formula  symmetry  system  functional  remark  result  experimental value
ZnInAsSe  R3m, No. 160  -  HSE06 with spin-orbit coupling  -  ΔE$_g$ (smallest vertical gap minus band gap, HSE06 with SOC) 0.00 eV; spin–orbit lowering of the HSE06 gap E$_g$ 0.14 eV  -
FeCoB  Fmmm  (111) surface  r²SCAN  -  surface energy per unit area 2.70 J/m²  -
(110)-oriented Pd$_6$CuSn$_2$ surface  P4$_2$/mnm, No. 136  -  r²SCAN  -  work function φ 4.67 eV  -
Bi2WO4(TeO3)2  C2/c  -  HSE06  -  theoretical smallest valence-to-conduction band separation at the same k-point 4.03 eV  -
CdAl$_4$As$_4$S  Cm, No. 8  -  HSE06  -  theoretical E$_{gap}$ 2.38 eV  -
ordered GeTe$_{0.8}$Se$_{0.2}$  I4/mmm, No. 139  -  r2SCAN+rVV10  -  shear modulus 45 GPa; Young's modulus 106 GPa  -
(10$\bar{1}$)-oriented PbTi$_2$O$_6$ surface  C2/m, No. 12  -  the study of adsorption in HSE06+D4 (starting from r2SCAN's structures)  -  energy of adsorption of OH from the D4-corrected HSE06 hybrid functional 1.092 eV  -
Ba$_3$AlO$_5$  Pnma, No. 62  -  r²SCAN  -  density ρ 5.57 g/cc; energy above the convex hull of competing phases 43 meV atom⁻¹; atomization energy per atom 5.50 eV per atom  -
ScInO  R$\bar{3}$m, No. 166  -  HSE06  -  theoretical E$_{gap}$ 0.00 eV  -
Y$_3$InTe$_6$  Pnnm, No. 58  -  r²SCAN  -  heat of formation -1.31 eV per atom  -
rock-salt LaTe  Fm-3m  -  r²SCAN  -  incompressibility 58 GPa  bulk modulus = 60.6 GPa
AgIn2I3  Pnma  (101) surface  r2SCAN+rVV10  -  VBM depth below vacuum 5.06 eV  -
HfSb  P2$_1$3, No. 198  -  r2SCAN+rVV10  -  shear modulus 62.4 GPa; Young's modulus 160 GPa  -
aluminum nitride (AlN)  -  -  derived from HSE06, and from the study of doping limits (r2SCAN, against HSE06's band edges)  -  doping-limit window width 5.60 eV  -
Ba$_2$NbF$_8$  Pnma, No. 62  -  r²SCAN  the magnetic order is undecided  magnetic moment 0.09 μB/atom  -
(11$\bar{2}$)-oriented Ta$_5$W surface  C2/m, No. 12  -  r²SCAN  -  work function φ 4.83 eV  -